First-principles data

LDA predicts that CrBr3 [R-3] has a theoretical VBM–CBM gap of 1.1 eV. In the lab, it shows an optical gap of 1.68 eV (4.2 K, optical absorption).

HSE06 gives an orthorhombic Ga₃PSb₂(010) slab [Imm2] (19.0 Å thick) (remark: doubtful: the step to a band edge, which was taken from another method's bands, may not hold here) a theoretical VBM–CBM gap of 0.9 eV.

r2SCAN gives KSbS2 [C2/c] a theoretical VBM–CBM gap of 1.8 eV. Experimentally, KSbS2 (C2/c) has a band gap of 1.67 eV (polycrystal, 300 K, database entry flagged as not calculated).

PBE gives an orthorhombic N₃VW₂(010) slab [Amm2] (5.7 Å thick) a theoretical VBM–CBM gap of 0.0 eV.

RPBE+D3 predicts that rock salt ClLi has a theoretical VBM–CBM gap of 6.5 eV. Measurements on ClLi (Fm-3m) find a band gap of 9.4 eV.

HSE06@PBE predicts that a sheet of InGaSSe [R3m] (3 layers) has a theoretical VBM–CBM gap of 1.5 eV.

PBEsol predicts that a (0001) film of Ru (about 13 Å thick, with Fe for the outermost Ru) has a theoretical VBM–CBM gap of 0.0 eV.

PBE gives an orthorhombic Ag₂As₂BrP(100) slab [Pmn2₁] (7.4 Å thick) (remark: doubtful: the cells may differ in a second way, such as a distortion that only some of them made, so their differences needn't come from the stated change) a theoretical VBM–CBM gap of 1.2 eV.

LDA gives tetragonal AlLaO₃ [I4/mcm] a theoretical VBM–CBM gap of 3.3 eV. Experimentally, AlLaO3 (amorphous) has a band gap of 5.6 eV.

HSE06 gives wurtzite CdSe a theoretical VBM–CBM gap of 1.6 eV. Experimentally, it has a band gap of 1.74 eV (300 K).

HSE06@PBE predicts that a rhombohedral GeSi(101̄0) slab [R3̄m] (5.7 Å film with H-terminated surfaces) has a theoretical VBM–CBM gap of 2.3 eV. As measured, Si0.5Ge0.5 (alloy, amorphous) has an optical gap of 1.45 eV (film, hydrogenated a-Si,Ge:H, about 50 at.% Ge, glow discharge, Tauc plot).

PBE+D3(BJ) gives rhombohedral GaLuO₃ [R3c] a theoretical VBM–CBM gap of 3.0 eV.

HSE06@PBE gives a two-dimensional (2D) nanosheet of orthorhombic GeS (2 layers thick) a theoretical VBM–CBM gap of 2.1 eV. Measurements on GeS (Pnma) find a band gap of 1.6 eV (nanostructure, 60 layers, absorption edge).

PBEsol predicts that an orthorhombic BFeNi(010) slab [Ima2] (7.5 Å thick) has a theoretical VBM–CBM gap of 0.0 eV.

HSE06 predicts that a two-dimensional (2D) nanosheet of hexagonal GaS (number of layers: 1) has a theoretical VBM–CBM gap of 3.4 eV. In experiments on GaS (2H hexagonal, P63/mmc), the band gap is 2.7 eV (few layers, 5 layers, spectroscopic imaging ellipsometry).

HSE06@PBE predicts that Cd4ZnSeS4 [Cm] has a theoretical VBM–CBM gap of 1.9 eV.

PBE gives a rhombohedral C₄Hf₃Nb(112̄0) slab [R3̄m] (4.9 Å thick) a theoretical VBM–CBM gap of 0.0 eV.

HSE06@PBE predicts that an orthorhombic AlIn₂N₃(010) slab [Imm2] (15.2 Å thick) has a theoretical VBM–CBM gap of 1.6 eV.

PBE+D3(BJ) predicts that a sheet of Sb2STe2 [R3m] (2 layers) has a theoretical VBM–CBM gap of 0.3 eV.

rev-vdW-DF2 predicts that a sheet of Ta2Te [P4/nmm] (2 layers) has a theoretical VBM–CBM gap of 0.0 eV.

GW (G0W0 from PBE) predicts that hexagonal Cl₃La (remark: doubtful) has a theoretical VBM–CBM gap of 8.7 eV. As measured, it has a band gap of 7.0 eV.

LDA predicts that orthorhombic Cu₂S₂Se₂Te [Fmm2] has a theoretical VBM–CBM gap of 0.0 eV.

PBE gives a sheet of CdI2 a theoretical VBM–CBM gap of 2.5 eV.

LDA predicts that a monoclinic Si₄TiV(001) slab [P2/c] (8.1 Å thick) has a theoretical VBM–CBM gap of 0.0 eV.

PBE predicts that a hexagonal STa(112̄0) slab [P6̄m2] (8.2 Å thick) has a theoretical VBM–CBM gap of 0.0 eV.

PBEsol gives a thin film exposing the (001) face of FLi (≈10 Å thick, Li → Na substitution at the outermost Li sites) a theoretical VBM–CBM gap of 5.7 eV.

HSE06 predicts that orthorhombic Ag₂O₂Pd [Immm] has a theoretical VBM–CBM gap of 1.1 eV.

PBE predicts that trigonal BaNbO₆Sb [P312] has a theoretical VBM–CBM gap of 2.4 eV.

HSE06@PBE predicts that the (100) surface of GaAlAs2 [Pmn21] (8.0 Å film) has a theoretical VBM–CBM gap of 1.7 eV.

PBEsol predicts that a monoclinic Ge₃Si₂Sn(010) slab [Cm] (8.1 Å film with H-terminated surfaces) has a theoretical VBM–CBM gap of 1.1 eV.

HSE06 predicts that rhombohedral AlAs₃Ga₄P₂ [R3m] has a theoretical VBM–CBM gap of 1.8 eV.

PBE0@PBE gives the (010) surface of SrSnS3 [Pnma] (5.8 Å film) a theoretical VBM–CBM gap of 3.3 eV.